{"formula": "Sn8CoRu", "sg": "I-4c2", "xc": "vdW-DF-cx", "volume [Å³/atom]": 23.1}
{"formula": "ZrSiO4", "sg": "F-43m", "xc": "SevenNet-l3i5 (machine-learned potential)", "volume [Å³/atom]": 24.1, "measured": "ZrSiO4 (I41/amd): volume 10.86 Å³/atom (diffraction)"}
{"formula": "R8 Si", "xc": "DFT-PBEsol", "volume [Å³/atom]": 17.8, "measured": "Si (Fd-3m): volume 20.02 Å³/atom (300 K, diffraction)"}
{"formula": "Zn2SSe", "sg": "P3m1", "case": "+3% biaxial strain in the (0001) plane", "xc": "DFT-PBE", "volume [Å³/atom]": 22.8}
{"formula": "Ag3AsS3", "sg": "R3c", "xc": "DFT (r2SCAN)", "volume [Å³/atom]": 21.7, "measured": "volume 20.83 Å³/atom (35 K, diffraction)"}
{"formula": "Cu2TiSc", "sg": "P4/mmm", "case": "-3.6% biaxial strain in the (001) plane", "xc": "PBE+D2", "volume [Å³/atom]": 15.3}
{"formula": "Ti3SrBa2O9", "sg": "Pm", "xc": "rigid-ion Morse (force field)", "remark": "doubtful", "volume [Å³/atom]": 12.6}
{"formula": "Ti3O5", "sg": "C2/m", "xc": "DFT (r2SCAN)", "volume [Å³/atom]": 10.9, "measured": "volume 10.93 Å³/atom (diffraction)"}